First-principles data

niobium diselenide, 2D sheet, +0.5% biaxial strain in its plane by r²SCAN (remark: without LO-TO splitting) -> top optical phonon 291 cm-1
ZrSi4C5 (space group P3m1) by GGA-PBEsol (remark: without LO-TO splitting) -> top optical phonon 905 cm-1
Li2AuAs (space group Fm-3m) by SevenNet-0 (machine-learned potential) (remark: without LO-TO splitting) -> top optical phonon 305 cm-1
NaCl-type tin selenide, -0.8% biaxial strain in the (001) plane by GGA-PBEsol (remark: without LO-TO splitting) -> top optical phonon 54 cm-1
Si (space group Ia-3), +3% biaxial strain in the (001) plane, other dimensions held by GGA-PBE (remark: without LO-TO splitting) -> top optical phonon 409 cm-1; vs measured: unstrained Si (diamond cubic, Fd-3m): highest zone-centre phonon 520 cm⁻¹ (single crystal, micro-Raman)
HfCo2 (space group Fd-3m), at 6 GPa by GGA-PBE (remark: without LO-TO splitting) -> top optical phonon 337 cm-1
NaCl-type silver iodide by GGA-PBE (remark: without LO-TO splitting) -> top optical phonon 51 cm-1; vs measured: AgI (P63mc): highest zone-centre phonon 112 cm⁻¹ (nanostructure, Raman scattering)
Sc2MgCdIn2O8 (space group Pm) by MACE-MPA-0 (machine-learned potential) (remark: without LO-TO splitting) -> top optical phonon 648 cm-1
Al4Te2SeS (space group P3m1), at 2 GPa by r2SCAN+D4 (remark: without LO-TO splitting) -> top optical phonon 471 cm-1
LiInPb2O6 (space group Pmm2) by MACE-MPA-0 (machine-learned potential) (remark: without LO-TO splitting) -> top optical phonon 600 cm-1
Hf2SiN4 (space group Fd-3m) by GGA-PBEsol (remark: without LO-TO splitting) -> top optical phonon 778 cm-1
RhCd2 (space group P4/mmm), -0.8% biaxial strain in the (001) plane by MACE-MPA-0 (machine-learned potential) (remark: without LO-TO splitting) -> top optical phonon 198 cm-1
Sn2ScTaO6 (space group P4/mmm) by GGA-PBEsol (remark: without LO-TO splitting) -> top optical phonon 767 cm-1
V2InO4 (space group Fd-3m) by SevenNet-l3i5 (machine-learned potential) (remark: not the ground state; without LO-TO splitting) -> top optical phonon 568 cm-1
zinc-blende gallium antimonide (space group F-43m), +2% biaxial strain in the (001) plane by SevenNet-0 (machine-learned potential) (remark: without LO-TO splitting) -> top optical phonon 178 cm-1; vs measured: GaSb (F-43m): highest zone-centre phonon 226 cm⁻¹ (by Raman scattering, on a bulk sample)
Mg7La (space group P4/mmm), -2% biaxial strain in the (001) plane by SevenNet-l3i5 (machine-learned potential) (remark: without LO-TO splitting) -> top optical phonon 202 cm-1
Ru2Ni (space group P-3m1) by GGA-PBEsol (remark: without LO-TO splitting) -> top optical phonon 259 cm-1
Sn2Pb2Se3Te (space group Pmmm) by PET-OMat-S (machine-learned potential) (remark: without LO-TO splitting) -> top optical phonon 139 cm-1
TiS (space group P63/mmc), -1.5% uniaxial strain along [11-20] by GGA-PBEsol (remark: without LO-TO splitting) -> top optical phonon 366 cm-1
Cd4Zn4STe7 (space group Cm) by Stillinger-Weber (force field) (remark: without LO-TO splitting) -> top optical phonon 391 cm-1
lead selenide, 2D sheet, -1% biaxial strain in its plane by MACE-MPA-0 (machine-learned potential) (remark: without LO-TO splitting) -> top optical phonon 153 cm-1
SnCd4S4Se (space group I-4m2) by PET-OMAD-S (machine-learned potential) (remark: without LO-TO splitting) -> top optical phonon 275 cm-1
L10 TiGa (space group P4/mmm) by MACE-MPA-0 (machine-learned potential) (remark: without LO-TO splitting) -> top optical phonon 243 cm-1
MgW (space group Cmmm), -3% biaxial strain in the (010) plane by GGA-PBEsol (remark: without LO-TO splitting) -> top optical phonon 337 cm-1